Within DFT-LDA, V3S2 [I4/mmm] is found to have a V/N of 14 A^3/atom. orthorhombic ordered Zn0.5Hg0.5Se [Cmmm, orthorhombic] was studied in DFT-LDA, where its V/N equals 26 A^3/atom. rhombohedral copper chromium selenide CuCrSe2 [R3m, rhombohedral] (10 GPa) was studied in r2SCAN+rVV10, where its V/N equals 17 A^3/atom. As measured, CuCrSe2 (R3m) at ambient pressure has a volume of 18.89 Å³/atom (diffraction). tetragonal copper manganese arsenide CuMnAs [P4/nmm, tetragonal] ((001) biaxial strain, ε = -3%) was studied in DFT (PBEsol) (remark: not the ground state), where its V/N equals 13 A^3/atom. Within MS0, tetragonal ScZr3Ga2 intermetallic [P-4m2, tetragonal] is found to have a V/N of 20 A^3/atom. Within r2SCAN+SOC, NbRu3 [P63/mmc] is found to have a V/N of 15 A^3/atom. rhombohedral ordered MgHf0.5Ti0.5O3 [R3, rhombohedral] was studied in rSCAN, where its V/N equals 11 A^3/atom. tetragonal ScSF [P4/nmm, tetragonal] was studied in r2SCAN+D3(BJ)-ATM+SOC, where its V/N equals 14 A^3/atom. Within DFT (PBEsol), rhombohedral ordered Mg0.5Zn0.5O [R3m, rhombohedral] is found to have a V/N of 12 A^3/atom. Within MS0, M-YTaO4 [C2/c, monoclinic] is found to have a V/N of 12 A^3/atom. In experiments on YTaO4 (P2/c), the volume is 12.25 Å³/atom (diffraction). Within DFT (PBEsol), tetragonal Cs2CaH2F2 [I4/mmm, tetragonal] (4 GPa) is found to have a V/N of 19 A^3/atom. RuCoPbO6 [P312] (at 8 GPa) was studied in hybrid DFT (HSE06), where its V/N equals 11 A^3/atom. Within DFT (PBEsol), InAl2Sb3 [I-4m2] is found to have a V/N of 31 A^3/atom. Within MS-B86bl, Sr2CaAu [P4mm] is found to have a V/N of 39 A^3/atom. Within DFT-LDA, CaAuP [P63/mmc] is found to have a V/N of 20 A^3/atom. As measured, CaAuP (P63/mmc) has a volume of 20.47 Å³/atom (diffraction). Within DFT (PBEsol), trigonal indium aluminum nitride InAl2N3 [P-3m1, trigonal] (+0.8% axial strain in the [11-20] direction) is found to have a V/N of 10 A^3/atom. tetragonal BeCu2 intermetallic [I4/mmm, tetragonal] was studied in AM05, where its V/N equals 10 A^3/atom. Ge5Si3 [Amm2] was studied in PET-OMAD-S (machine-learned potential), where its V/N equals 22 A^3/atom. Within MS0, orthorhombic yttrium silver telluride YAgTe2 [Pmm2, orthorhombic] is found to have a V/N of 29 A^3/atom. hexagonal aluminum antimonide AlSb [P63/mmc, hexagonal] ((0001) biaxial strain, ε = -2%) was studied in DFT (r2SCAN), where its V/N equals 23 A^3/atom. Experiment gives unstrained AlSb (F-43m) a volume of 28.86 Å³/atom (diffraction). Within r2SCAN+rVV10, rhombohedral lithium iridium bismuth oxide LiIrBi2O6 [R3, rhombohedral] is found to have a V/N of 12 A^3/atom. Within DFT (r2SCAN), hexagonal zinc telluride ZnTe [P63/mmc, hexagonal] is found to have a V/N of 24 A^3/atom. In the lab, ZnTe (F-43m) shows a volume of 28.08 Å³/atom (diffraction). Rh2Co3Ni [C2/m] was studied in hybrid DFT (HSE06), where its V/N equals 13 A^3/atom. Within DFT-LDA, rhombohedral indium gallium antimonide InGa5Sb6 [R3, rhombohedral] ((0001) biaxial strain, ε = -1%) is found to have a V/N of 28 A^3/atom.